Relaxed structures from a DFT study of Li on Cd's site in CdTe (F-43m)

They can include metastable forms and reference structures, such as a clean host or a free molecule. Learned potentials proposed many of the starting structures, and made any amorphous part.

A periodic cell (Cd26LiTe27, charge -1), relaxed in r2SCAN+rVV10:
54
Lattice="9.7754 0 -9.7754 0 9.7754 -9.7754 9.7754 9.7754 0" pbc="T T T"
Cd 12.989 13.008 -19.5
Cd 16.319 16.33 -19.502
Te 11.32 11.336 -18.006
Te 17.954 17.968 -17.951
Te 14.659 14.651 -17.932
Cd 12.99 9.847 -16.333
Cd 9.812 13.004 -16.339
Cd 16.286 13.042 -16.285
Cd 13.039 16.288 -16.29
Cd 19.503 16.332 -16.308
Cd 16.312 19.516 -16.314
Te 11.407 8.148 -14.677
Te 8.14 11.403 -14.675
Te 14.666 11.385 -14.662
Te 11.398 14.643 -14.677
Te 17.929 14.649 -14.657
Te 14.661 17.915 -14.664
Cd 13.032 6.532 -13.029
Cd 9.776 9.785 -13.046
Cd 16.335 9.833 -12.99
Cd 6.528 13.041 -13.021
Cd 13.042 13.04 -13.043
Cd 19.508 13.003 -12.993
Cd 9.843 16.32 -13.01
Cd 16.289 16.287 -13.037
Cd 13.019 19.521 -13.007
Te 11.404 4.875 -11.408
Te 8.141 8.143 -11.407
Te 14.676 8.144 -11.403
Te 4.875 11.409 -11.402
Te 11.403 11.404 -11.403
Te 8.151 14.681 -11.405
Te 14.66 14.656 -11.399
Te 11.379 17.967 -11.369
Te 17.993 11.346 -11.329
Cd 9.776 6.513 -9.776
Cd 6.503 9.785 -9.773
Cd 13.047 9.784 -9.771
Cd 16.325 13.01 -9.828
Cd 9.777 13.063 -9.77
Cd 13.016 16.335 -9.812
Li 9.771 19.499 -9.782
Te 8.138 4.877 -8.151
Te 11.403 8.141 -8.143
Te 4.875 8.15 -8.137
Te 8.149 11.401 -8.144
Te 14.675 11.406 -8.146
Te 11.405 14.682 -8.142
Cd 6.527 6.536 -6.516
Cd 9.775 9.781 -6.494
Cd 13.028 13.04 -6.523
Te 4.889 4.885 -4.888
Te 8.152 8.138 -4.865
Te 11.409 11.403 -4.874

A periodic cell (Cd26LiTe27, charge +1), relaxed in r2SCAN+rVV10:
54
Lattice="9.7754 0 -9.7754 0 9.7754 -9.7754 9.7754 9.7754 0" pbc="T T T"
Te 10.761 11.515 -18.577
Te 14.559 14.536 -17.926
Te 17.862 17.811 -17.87
Cd 13.027 16.269 -16.298
Cd 16.285 19.475 -16.286
Te 11.4 14.537 -14.764
Te 11.29 8.15 -14.7
Te 8.107 11.418 -14.727
Te 14.66 17.855 -14.667
Te 14.681 11.432 -14.645
Te 17.922 14.555 -14.578
Cd 13.085 6.68 -13.075
Cd 9.727 9.868 -13.048
Cd 12.989 13.049 -12.988
Cd 9.855 16.167 -13.031
Cd 16.299 16.277 -13.028
Cd 13.041 19.474 -13.041
Cd 9.923 3.341 -12.945
Te 4.829 11.42 -11.451
Te 11.455 17.811 -11.465
Te 11.442 5.128 -11.435
Te 8.105 8.203 -11.447
Te 11.393 11.39 -11.395
Te 8.126 14.621 -11.423
Te 14.751 14.553 -11.403
Te 14.7 8.15 -11.279
Te 18.528 11.569 -10.792
Cd 12.925 3.312 -9.92
Cd 13.022 16.181 -9.85
Cd 9.777 6.7 -9.772
Cd 6.505 9.87 -9.827
Cd 9.774 13.053 -9.776
Li 9.718 18.911 -9.833
Cd 13.048 9.873 -9.72
Cd 6.518 16.167 -9.691
Cd 6.603 3.344 -9.619
Te 4.851 8.151 -8.265
Te 8.156 11.39 -8.157
Te 8.12 5.127 -8.104
Te 11.447 8.205 -8.102
Te 14.719 11.426 -8.101
Te 11.419 14.621 -8.131
Cd 9.643 3.307 -6.631
Cd 6.562 13.049 -6.562
Cd 3.29 3.275 -6.479
Cd 6.472 6.679 -6.469
Cd 9.828 9.871 -6.501
Cd 9.702 16.182 -6.528
Cd 3.512 9.469 -6.265
Te 4.888 4.965 -4.886
Te 8.268 8.149 -4.851
Te 11.446 11.424 -4.827
Cd 6.308 9.477 -3.466
Cd 6.488 3.268 -3.295

A periodic cell (Cd63LiTe64, charge -1), relaxed in r2SCAN+rVV10:
128
Lattice="-13.0339 0 13.0339 0 13.0339 13.0339 -13.0339 13.0339 0" pbc="T T T"
Te -4.891 4.887 4.888
Te -8.147 8.148 4.887
Te -11.403 11.407 4.87
Te -14.666 14.666 4.87
Cd -6.515 0.001 6.518
Cd -9.781 3.253 6.527
Cd -13.036 6.515 6.521
Cd -6.515 6.522 6.518
Cd -9.782 9.789 6.504
Cd -13.035 13.037 6.491
Cd -16.285 16.287 6.507
Te -8.141 4.889 8.147
Te -11.398 8.149 8.142
Te -4.883 8.148 8.149
Te -14.661 11.408 8.14
Te -8.144 11.402 8.146
Te -17.922 14.672 8.148
Te -11.407 14.662 8.141
Te -14.669 17.923 8.147
Cd -9.781 6.51 9.781
Cd -13.037 9.773 9.77
Cd -6.503 9.788 9.784
Cd -16.297 13.032 9.771
Cd -9.773 13.037 9.772
Cd -19.557 16.29 9.788
Cd -13.03 16.297 9.773
Cd -16.278 19.567 9.787
Te -11.403 4.876 11.402
Te -14.662 8.143 11.406
Te -8.142 8.148 11.398
Te -17.928 11.408 11.407
Te -11.404 11.402 11.402
Te -4.869 11.405 11.404
Te -21.195 14.669 11.405
Te -14.664 14.662 11.402
Te -8.142 14.661 11.408
Te -17.915 17.925 11.402
Te -11.407 17.928 11.409
Te -14.66 21.204 11.404
Cd -19.549 6.517 13.032
Cd -13.034 6.496 13.032
Cd -6.519 6.515 13.036
Cd -16.297 9.773 13.031
Cd -9.771 9.773 13.036
Cd -19.575 13.037 13.034
Cd -13.034 13.033 13.033
Cd -6.491 13.036 13.034
Cd -16.292 16.296 13.038
Cd -9.773 16.296 13.032
Cd -13.031 19.583 13.036
Li -13.035 26.034 13.031
Cd -22.856 16.253 13.082
Cd -16.259 22.847 13.083
Te -24.51 14.59 14.589
Te -14.61 24.493 14.611
Te -14.667 4.876 14.662
Te -17.925 8.149 14.67
Te -11.407 8.143 14.66
Te -21.195 11.409 14.668
Te -14.664 11.402 14.664
Te -8.139 11.407 14.659
Te -17.924 14.66 14.661
Te -11.402 14.661 14.665
Te -4.87 14.667 14.664
Te -21.185 17.915 14.656
Te -14.657 17.928 14.661
Te -8.149 17.925 14.669
Te -17.921 21.179 14.658
Te -11.403 21.206 14.667
Cd -26.025 16.249 16.241
Cd -16.288 6.509 16.286
Cd -19.562 9.79 16.288
Cd -13.031 9.773 16.297
Cd -16.294 13.037 16.296
Cd -9.77 13.03 16.297
Cd -22.853 13.09 16.25
Cd -19.558 16.293 16.292
Cd -13.034 16.296 16.296
Cd -6.508 16.287 16.282
Cd -22.81 19.542 16.291
Cd -16.293 19.556 16.295
Cd -9.787 19.567 16.283
Cd -19.544 22.808 16.292
Cd -13.084 22.849 16.263
Cd -16.259 26.024 16.257
Te -14.669 8.146 17.924
Te -17.92 11.403 17.925
Te -11.406 11.407 17.929
Te -21.184 14.658 17.917
Te -14.659 14.661 17.928
Te -8.143 14.669 17.921
Te -24.447 17.911 17.911
Te -17.921 17.917 17.922
Te -11.397 17.923 17.922
Te -21.18 21.176 17.918
Te -14.658 21.18 17.923
Te -17.921 24.444 17.919
Cd -22.811 16.294 19.541
Cd -26.065 19.546 19.545
Cd -16.295 22.808 19.546
Cd -16.28 9.789 19.566
Cd -19.551 13.04 19.551
Cd -13.032 13.035 19.579
Cd -16.292 16.294 19.56
Cd -19.551 19.549 19.55
Cd -22.805 22.807 19.556
Te -14.661 11.405 21.202
Te -17.917 14.658 21.185
Te -11.401 14.667 21.198
Te -21.181 17.917 21.18
Te -14.656 17.914 21.188
Te -24.439 21.174 21.177
Te -17.921 21.177 21.183
Te -21.18 24.444 21.182
Cd -19.544 16.293 22.809
Cd -16.292 19.542 22.809
Cd -22.804 19.555 22.809
Cd -26.009 22.843 22.841
Cd -19.556 22.808 22.809
Cd -22.839 26.027 22.844
Cd -16.249 13.087 22.853
Cd -13.08 16.25 22.855
Te -17.917 17.916 24.444
Te -21.181 21.182 24.445
Te -14.592 14.593 24.51
Te -24.487 24.495 24.491
Cd -16.249 16.253 26.016
Cd -22.839 22.851 26.024

A periodic cell (Cd26LiTe27, charge +1), relaxed in HSE06:
54
Lattice="9.7754 0 -9.7754 0 9.7754 -9.7754 9.7754 9.7754 0" pbc="T T T"
Te 10.741 11.528 -18.594
Te 14.563 14.535 -17.928
Te 17.865 17.808 -17.876
Cd 13.028 16.266 -16.297
Cd 16.289 19.474 -16.29
Te 11.398 14.536 -14.761
Te 11.298 8.151 -14.693
Te 8.104 11.421 -14.723
Te 14.66 17.856 -14.667
Te 14.682 11.424 -14.644
Te 17.925 14.559 -14.581
Cd 13.079 6.671 -13.068
Cd 9.728 9.867 -13.049
Cd 12.993 13.045 -12.991
Cd 9.853 16.168 -13.036
Cd 16.298 16.275 -13.028
Cd 13.036 19.473 -13.038
Cd 9.925 3.34 -12.947
Te 4.831 11.421 -11.451
Te 11.45 17.807 -11.462
Te 11.433 5.12 -11.428
Te 8.104 8.204 -11.447
Te 11.394 11.392 -11.395
Te 8.129 14.623 -11.42
Te 14.746 14.558 -11.401
Te 14.694 8.151 -11.285
Te 18.544 11.579 -10.775
Cd 12.926 3.312 -9.925
Cd 9.777 6.703 -9.773
Cd 6.503 9.869 -9.825
Cd 9.775 13.051 -9.776
Cd 13.024 16.186 -9.846
Li 9.72 18.907 -9.831
Cd 13.05 9.872 -9.721
Cd 6.515 16.168 -9.695
Cd 6.601 3.344 -9.618
Te 4.858 8.152 -8.257
Te 8.155 11.392 -8.156
Te 8.126 5.118 -8.114
Te 11.447 8.206 -8.102
Te 14.717 11.428 -8.1
Te 11.417 14.624 -8.134
Cd 9.637 3.307 -6.629
Cd 6.559 13.045 -6.558
Cd 3.291 3.282 -6.481
Cd 6.479 6.67 -6.475
Cd 9.828 9.871 -6.499
Cd 9.706 16.187 -6.526
Cd 3.518 9.462 -6.259
Te 4.889 4.971 -4.887
Te 8.262 8.149 -4.857
Te 11.447 11.427 -4.831
Cd 6.306 9.47 -3.468
Cd 6.487 3.275 -3.293

A periodic cell (Cd26LiTe27, charge -1), relaxed in HSE06:
54
Lattice="9.7754 0 -9.7754 0 9.7754 -9.7754 9.7754 9.7754 0" pbc="T T T"
Cd 12.989 13.008 -19.5
Cd 16.319 16.33 -19.502
Te 11.32 11.336 -18.006
Te 17.954 17.968 -17.951
Te 14.659 14.651 -17.932
Cd 12.99 9.847 -16.333
Cd 9.812 13.004 -16.339
Cd 16.286 13.042 -16.285
Cd 13.039 16.288 -16.29
Cd 19.503 16.332 -16.308
Cd 16.312 19.516 -16.314
Te 11.407 8.148 -14.677
Te 8.14 11.403 -14.675
Te 14.666 11.385 -14.662
Te 11.398 14.643 -14.677
Te 17.929 14.649 -14.657
Te 14.661 17.915 -14.664
Cd 13.032 6.532 -13.029
Cd 9.776 9.785 -13.046
Cd 16.335 9.833 -12.99
Cd 6.528 13.041 -13.021
Cd 13.042 13.04 -13.043
Cd 19.508 13.003 -12.993
Cd 9.843 16.32 -13.01
Cd 16.289 16.287 -13.037
Cd 13.019 19.521 -13.007
Te 11.404 4.875 -11.408
Te 8.141 8.143 -11.407
Te 14.676 8.144 -11.403
Te 4.875 11.409 -11.402
Te 11.403 11.404 -11.403
Te 8.151 14.681 -11.405
Te 14.66 14.656 -11.399
Te 11.379 17.967 -11.369
Te 17.993 11.346 -11.329
Cd 9.776 6.513 -9.776
Cd 6.503 9.785 -9.773
Cd 13.047 9.784 -9.771
Cd 16.325 13.01 -9.828
Cd 9.777 13.063 -9.77
Cd 13.016 16.335 -9.812
Li 9.771 19.499 -9.782
Te 8.138 4.877 -8.151
Te 11.403 8.141 -8.143
Te 4.875 8.15 -8.137
Te 8.149 11.401 -8.144
Te 14.675 11.406 -8.146
Te 11.405 14.682 -8.142
Cd 6.527 6.536 -6.516
Cd 9.775 9.781 -6.494
Cd 13.028 13.04 -6.523
Te 4.889 4.885 -4.888
Te 8.152 8.138 -4.865
Te 11.409 11.403 -4.874

A periodic cell (Cd26LiTe27, net moment 1 μB), relaxed in HSE06:
54
Lattice="9.7754 0 -9.7754 0 9.7754 -9.7754 9.7754 9.7754 0" pbc="T T T"
Cd 12.986 13.013 -19.496
Cd 16.317 16.332 -19.496
Te 11.323 11.326 -18.011
Te 14.657 14.645 -17.926
Te 17.944 17.957 -17.93
Cd 12.992 9.862 -16.331
Cd 9.824 13.004 -16.349
Cd 16.287 13.046 -16.278
Cd 13.038 16.293 -16.289
Cd 19.51 16.334 -16.296
Cd 16.308 19.535 -16.301
Te 11.41 8.154 -14.674
Te 8.143 11.413 -14.674
Te 14.67 11.383 -14.655
Te 11.399 14.638 -14.678
Te 14.66 17.914 -14.66
Te 17.931 14.647 -14.65
Cd 6.517 6.52 -13.033
Cd 13.038 6.556 -13.021
Cd 3.251 9.764 -13.006
Cd 9.775 9.797 -13.046
Cd 16.347 9.85 -12.978
Cd 13.043 13.044 -13.039
Cd 19.513 13.014 -12.983
Cd 9.845 16.325 -13.011
Te 11.412 4.881 -11.405
Te 8.142 8.148 -11.405
Te 14.685 8.15 -11.395
Te 4.883 11.416 -11.401
Te 11.404 11.404 -11.399
Te 14.67 14.648 -11.397
Te 8.157 14.686 -11.397
Te 11.399 17.954 -11.375
Te 18.007 11.344 -11.314
Cd 9.773 6.52 -9.777
Cd 3.256 6.558 -9.806
Cd 6.506 9.799 -9.767
Cd 13.047 9.789 -9.769
Cd 16.335 13.017 -9.816
Cd 9.78 13.067 -9.765
Li 9.774 19.48 -9.776
Te 8.142 4.879 -8.141
Te 11.404 8.14 -8.142
Te 4.88 8.154 -8.134
Te 8.155 11.403 -8.135
Te 14.674 11.408 -8.141
Te 11.409 14.683 -8.138
Cd 3.26 3.279 -6.514
Cd 6.533 6.553 -6.509
Cd 9.782 9.787 -6.489
Te 4.892 4.898 -4.881
Te 8.157 8.145 -4.855
Te 11.412 11.408 -4.869
Cd 6.533 3.288 -3.245

A periodic cell (Cd26LiTe27, charge +1), relaxed in DD-RSH-CAM:
54
Lattice="9.7754 0 -9.7754 0 9.7754 -9.7754 9.7754 9.7754 0" pbc="T T T"
Te 10.739 11.505 -18.597
Te 14.56 14.531 -17.928
Te 17.87 17.813 -17.881
Cd 13.028 16.265 -16.298
Cd 16.291 19.473 -16.291
Te 11.398 14.533 -14.764
Te 11.295 8.155 -14.697
Te 8.104 11.422 -14.724
Te 14.66 17.856 -14.667
Te 14.683 11.424 -14.643
Te 17.925 14.556 -14.578
Cd 13.079 6.676 -13.068
Cd 9.727 9.867 -13.05
Cd 12.994 13.044 -12.992
Cd 9.855 16.167 -13.037
Cd 16.298 16.274 -13.029
Cd 13.035 19.473 -13.036
Cd 9.923 3.334 -12.943
Te 4.83 11.423 -11.452
Te 11.445 17.813 -11.457
Te 11.433 5.121 -11.427
Te 8.103 8.206 -11.448
Te 11.394 11.392 -11.395
Te 8.129 14.625 -11.421
Te 14.749 14.554 -11.4
Te 14.699 8.156 -11.283
Te 18.545 11.557 -10.774
Cd 12.921 3.305 -9.923
Cd 9.777 6.705 -9.773
Cd 6.502 9.869 -9.826
Cd 9.775 13.051 -9.776
Cd 13.025 16.185 -9.848
Li 9.719 18.896 -9.833
Cd 13.05 9.872 -9.721
Cd 6.513 16.167 -9.693
Cd 6.605 3.338 -9.62
Te 4.853 8.156 -8.26
Te 8.155 11.392 -8.156
Te 8.127 5.12 -8.114
Te 11.449 8.207 -8.101
Te 14.718 11.429 -8.099
Te 11.418 14.626 -8.133
Cd 9.639 3.3 -6.634
Cd 6.558 13.044 -6.557
Cd 3.291 3.283 -6.48
Cd 6.479 6.676 -6.476
Cd 9.828 9.87 -6.499
Cd 9.705 16.186 -6.526
Cd 3.499 9.483 -6.278
Te 4.889 4.976 -4.887
Te 8.264 8.154 -4.853
Te 11.448 11.429 -4.83
Cd 6.328 9.493 -3.447
Cd 6.486 3.276 -3.294

A periodic cell (Cd26LiTe27, charge -1), relaxed in DD-RSH-CAM:
54
Lattice="9.7754 0 -9.7754 0 9.7754 -9.7754 9.7754 9.7754 0" pbc="T T T"
Cd 12.982 12.998 -19.503
Cd 16.324 16.335 -19.502
Te 11.309 11.321 -18.017
Te 17.967 17.976 -17.965
Te 14.658 14.649 -17.938
Cd 12.982 9.845 -16.341
Cd 9.813 12.994 -16.347
Cd 16.285 13.043 -16.282
Cd 13.039 16.286 -16.289
Cd 19.504 16.336 -16.315
Cd 16.32 19.521 -16.32
Te 11.408 8.146 -14.676
Te 8.139 11.409 -14.673
Te 14.664 11.378 -14.663
Te 11.39 14.642 -14.677
Te 17.935 14.65 -14.656
Te 14.661 17.923 -14.664
Cd 9.775 9.785 -13.05
Cd 13.034 6.535 -13.031
Cd 16.342 9.836 -12.983
Cd 6.527 13.046 -13.024
Cd 13.043 13.041 -13.043
Cd 19.509 12.996 -12.985
Cd 9.838 16.328 -13.003
Cd 16.289 16.287 -13.037
Cd 13.012 19.523 -13.001
Te 11.41 4.878 -11.412
Te 8.144 8.145 -11.405
Te 14.677 8.143 -11.406
Te 4.879 11.413 -11.407
Te 11.402 11.402 -11.402
Te 8.148 14.681 -11.405
Te 14.663 14.654 -11.392
Te 11.364 17.977 -11.357
Te 18.006 11.33 -11.317
Cd 9.775 6.508 -9.776
Cd 6.5 9.785 -9.773
Cd 13.051 9.784 -9.772
Cd 16.335 13.001 -9.823
Cd 9.778 13.063 -9.77
Cd 13.01 16.338 -9.813
Li 9.769 19.492 -9.782
Te 8.135 4.878 -8.144
Te 4.876 8.147 -8.137
Te 11.402 8.143 -8.146
Te 8.15 11.401 -8.145
Te 14.671 11.41 -8.142
Te 11.407 14.682 -8.14
Cd 3.254 3.269 -6.52
Cd 6.524 6.536 -6.514
Cd 9.776 9.782 -6.493
Te 4.889 4.888 -4.886
Te 8.148 8.14 -4.865
Te 11.412 11.408 -4.876

A periodic cell (Cd26LiTe27, net moment 1 μB), relaxed in DD-RSH-CAM:
54
Lattice="9.7754 0 -9.7754 0 9.7754 -9.7754 9.7754 9.7754 0" pbc="T T T"
Cd 12.983 13.008 -19.502
Cd 16.321 16.335 -19.499
Te 11.312 11.311 -18.019
Te 14.658 14.646 -17.93
Te 17.96 17.967 -17.946
Cd 9.819 13.001 -16.35
Cd 12.99 9.852 -16.334
Cd 16.288 13.046 -16.277
Cd 13.037 16.294 -16.289
Cd 19.514 16.337 -16.302
Cd 16.315 19.541 -16.308
Te 11.41 8.151 -14.671
Te 8.142 11.414 -14.67
Te 14.669 11.379 -14.657
Te 11.395 14.639 -14.676
Te 14.662 17.92 -14.66
Te 17.936 14.649 -14.649
Cd 6.518 6.521 -13.03
Cd 13.039 6.554 -13.024
Cd 3.245 9.768 -13
Cd 9.776 9.795 -13.045
Cd 16.349 9.847 -12.977
Cd 13.045 13.044 -13.038
Cd 19.514 13.009 -12.977
Cd 9.838 16.33 -13.006
Te 11.414 4.884 -11.408
Te 14.684 8.149 -11.397
Te 8.145 8.15 -11.403
Te 4.886 11.418 -11.403
Te 11.403 11.404 -11.398
Te 14.671 14.649 -11.391
Te 8.155 14.683 -11.397
Te 11.382 17.965 -11.36
Te 18.016 11.327 -11.306
Cd 9.774 6.519 -9.775
Cd 3.25 6.561 -9.804
Cd 6.507 9.796 -9.767
Cd 13.049 9.79 -9.769
Cd 16.342 13.01 -9.813
Cd 9.782 13.066 -9.764
Li 9.773 19.482 -9.778
Te 8.14 4.883 -8.138
Te 11.403 8.145 -8.143
Te 4.882 8.15 -8.134
Te 8.154 11.403 -8.139
Te 14.671 11.412 -8.138
Te 11.411 14.682 -8.136
Cd 3.26 3.284 -6.513
Cd 6.529 6.551 -6.507
Cd 9.782 9.789 -6.491
Te 4.892 4.897 -4.882
Te 8.155 8.145 -4.859
Te 11.414 11.411 -4.871
Cd 6.531 3.29 -3.247
